CuGaS2 [P3m1], (11-20) surface, 7.5 Å film | DFT (LDA) (remark: doubtful: it includes the strain energy of another functional's geometry) | E$_{surf}$: 0.5 J m-2
MgGe$_{2}$Br$_{6}$ [P$\bar{3}$m1] | HSE06@PBE | computed largest spacing between adjacent energy levels near the Fermi level: 3.129 eV | computed HOMO-LUMO gap: 3.129 eV
CrSi [P213], (001) surface, 9.1 Å film | WC (remark: doubtful) | DOS within ~0.2 eV of E$_{F}$: 0.991 states/eV per atom
zirconium silicon telluride (ZrSiTe) [P4/nmm], (100) surface plane, 3.7 Å thick | DFT (PBEsol) | vacuum work function: 4.6 eV
Cd$_{2}$SeTe [P3m1], (11$\bar{2}$0) surface plane, 8.8 Å thick | HSEsol | computed smallest direct gap: 2.366 eV
hcp Rh [P63/mmc], (0001) surface, 15.2 Å film | DFT (LDA) (remark: doubtful: it includes the strain energy of another functional's geometry) | E$_{surf}$: 2.6 J m-2
ZnSiPAs [R3m], (11$\bar{2}$0) surface plane, 7.8 Å thick | PBE+D3 | valence band maximum below the vacuum level: 5.0 eV
α-zirconium [P6$_{3}$/mmc], (11$\bar{2}$0) surface plane, 4.8 Å thick | r2SCAN+rVV10 | vacuum work function: 3.3 eV; vs expt.: Zr (P63/mmc): work function 4.05 eV (thermionic)
LiZrTa [P6$_{3}$/mmc], (10$\bar{1}$0) surface plane, 16.5 Å thick | DFT (PBE) | DOS within ~0.2 eV of E$_{F}$: 0.959 states/eV per atom
NbVN2 [Pmm2] | DFT (LDA) (remark: doubtful: the average over energy may be far from the value at the Fermi level itself, and can even change the other way) | DOS within ~0.4 eV of E$_{F}$: 0.206 states/eV per atom
TiSn$_{2}$S$_{3}$Se$_{3}$ [R3] | r2SCAN+D3(BJ) | lattice constant a: 6.399 Å | unit-cell parameter c: 18.04 Å | ρ: 4.815 g cm⁻³ | average nearest-neighbor distance ⟨d$_{NN}$⟩: 2.527 Å | mean layer spacing: 6.014 Å
La$_{3}$Ag$_{4}$Sn$_{4}$ [C2/m], $\mathrm{Y_{La}}$ center (6-fold site), 1 of 9 replaced | MACE-MPA-0 (machine-learned potential) | ΔE$_{sub}$: 0.4 eV
corundum-type titanium sesquioxide [R$\bar{3}$c] | DFT (PBE) (remark: doubtful) | DOS within ~0.4 eV of E$_{F}$: 0.506 states/eV per atom
BeZn3S3Se [P3m1], (11-20) surface, 5.6 Å film | PET-OMat-S (machine-learned potential) | E$_{surf}$: 0.3 J m-2
Na$_{10}$In$_{2}$Se$_{7}$S [Pm] | MACE-MPA-0 (machine-learned potential) | v$_{t}$ (polycrystal): 1.704 km s⁻¹ | θ$_{D}$ from the mean sound velocity: 189.6 K
CuAlNCl [P3m1], (11-20) surface, 4.9 Å film | DFT (PBE) | valence band maximum below the vacuum level: 5.0 eV
Al$_{3}$Sb$_{2}$P [I$\bar{4}$m2], (100) surface plane, 10.6 Å thick | DFT (r2SCAN) | valence band maximum below the vacuum level: 5.1 eV
Nb$_{2}$VC$_{3}$ [Immm] | DFT (r2SCAN) (remark: doubtful: it includes the strain energy of another functional's geometry) | formation energy referenced to the Fm$\bar{3}$m phases of NbC and VC: 47.75 meV per atom
Mg$_{2}$ZnSi$_{2}$GeP$_{6}$ [Cm] | PBE+D3(BJ) (remark: doubtful: the average over energy may be far from the value at the Fermi level itself, and can even change the other way) | DOS within ~0.4 eV of E$_{F}$: 0.203 states/eV per atom
Pb$_{3}$ZrTi$_{2}$O$_{9}$ [Pmm2], $\mathrm{V_{O}}^{0}$ center (site 6 of 6), supercell size: 30 atoms, reference: pure elements | DFT (PBE) | formation enthalpy: 5.1 eV
β-silicon nitride | DFT (PBEsol) (remark: doubtful: it includes the strain energy of another functional's geometry) | formation energy per atom: -1.2 eV atom⁻¹; vs expt.: formation enthalpy -828 kJ/mol (powder, 298.15 K, fluorine combustion calorimetry)
Mg$_{2}$GaAl$_{3}$O$_{8}$ [R$\bar{3}$m], $\mathrm{V_{Al}}^{0}$ center, supercell size: 28 atoms | DFT (PBEsol) | total spin magnetic moment of the cell: 3 μ_B | maximum atom-resolved spin moment: 0.462 μ_B
Hg3B2O6 [R-3c], sheet, 2 layers | HSE06@PBE | valence band maximum below the vacuum level: 7.9 eV
WMo$_{3}$S$_{8}$ [Cm], 2D form, 1-layer slab | PBE+D3(BJ) | hole effective mass (harmonic mean over directions): 0.535 m_e